When Ta2KS4 in Pmm2 is calculated with linear response in r2SCAN, the electron-phonon mass enhancement parameter λ at the r2SCAN level is 0.68. We ran r2SCAN+D4 on W2MoS6 in Cm and found that its theoretical smallest direct bandgap minus fundamental bandgap of an isolated layer is 0.00 eV, its isolated-layer ionization energy IE (work function if metallic) is 6.00 eV, its vacuum-level shift from one side of a freestanding layer to the other is 0.00 eV, its theoretical E_g(monolayer) − E_g(bulk) is 0.67 eV and its total magnetic moment per area of an isolated single layer is 0 μB per nm². We ran r2SCAN+rVV10 on AuRbSe in Cmcm and found that its lowest zone-centre optical mode frequency is 19 cm⁻¹ and its max. Gamma-point phonon frequency (incl. LO/TO splitting) is 243 cm⁻¹. When Zn2CsCl5 in P31m is calculated with r2SCAN+rVV10, the formation enthalpy is -1.70 eV/atom. We ran r2SCAN with independent particles and HSE06's gap, at 589 nm on ordered Ga0.5Al0.5Se in R3m (gap: HSE06, wavelength: 589, thickness: 500) and found that its real part of the refractive index at 589 nm (provided the direct gap exceeds the photon energy) is 2.83 and its refractive-index anisotropy Δn at 589 nm (when below the direct energy gap) is 0.007. When Pb5Tl2Zr2C in P-3m1 is calculated with r2SCAN, the mass density is 10.70 g/cm3, the energy above the convex hull of competing phases is 90 meV atom⁻¹, the atomization energy per atom is 3.96 eV/atom and the DOS at the Fermi level is 0.44 per eV per atom. We ran HSE06 on ZrBr4 in Cmmm and found that its theoretical direct gap E_g^dir is 2.26 eV. When NaMoO2(PO4) in P21/c is calculated with r2SCAN, the ε(0) is 12.0. When zinc cyanamide (ZnCN2) in I-4m2 is calculated with GW (G0W0 from r2SCAN), the theoretical band gap E_g is 5.07 eV. Measurements on ZnCN2 (I-42d) find a band gap of 4.32 eV (indirect gap). We ran r2SCAN+D4 on AlTe6I3 in R-3c and found that its mass density is 5.44 g/cm3 and its energy above the convex hull of competing phases is 105 meV atom⁻¹. When Au4Pd in I4/m (element: Au) is calculated with PBEsol, harmonic, the lowest zone-centre optic phonon wavenumber calculated with PBEsol (negative when imaginary) is 84 cm⁻¹, the highest zone-centre vibrational frequency in PBEsol neglecting LO–TO splitting is 157 cm⁻¹, the lowest phonon frequency at cell-doubling q-points (PBEsol, negative if imaginary) is 49 cm⁻¹, the largest imaginary phonon frequency from PBEsol (shown as negative, 0 if none) is 0 cm⁻¹, the ω_max (PBEsol phonons) is 173 cm⁻¹ and the centroid of the PBEsol phonon density of states is 105 cm⁻¹. When Ge2TeI2 in P-3m1 is calculated with r2SCAN+rVV10, the conduction-band density of states effective mass is 3.23 mₑ, the m*_e along the lightest axis is 0.52 mₑ, the largest principal value of the conduction-band effective mass tensor is 4.94 mₑ, the energy separation to the next conduction band at the CBM is 0.06 eV, the m*_DOS,h is 0.41 mₑ and the effective hole mass m_h* along the direction of smallest mass is 0.30 mₑ. When K3LuSi2O8H2 in P-1 is calculated with r2SCAN, the theoretical band gap E_g is 4.79 eV. When Sc2ZnO4 in Fd-3m is calculated with r2SCAN, of the electrons alone, at long wavelengths, the optical refractive index is 2.040 and the birefringence δ is 0.000. When LiBiOI2 in P4/nmm is calculated with rev-vdW-DF2, the mass density is 6.33 g/cm3 and the energy above the convex hull of competing phases is 12 meV atom⁻¹. When NiLa2N in Cmcm is calculated with r2SCAN, the mass density is 7.11 g/cm3, the energy above the convex hull of competing phases is 6 meV atom⁻¹, the atomization energy per atom is 5.21 eV/atom and the DOS at the Fermi level is 0.50 per eV per atom.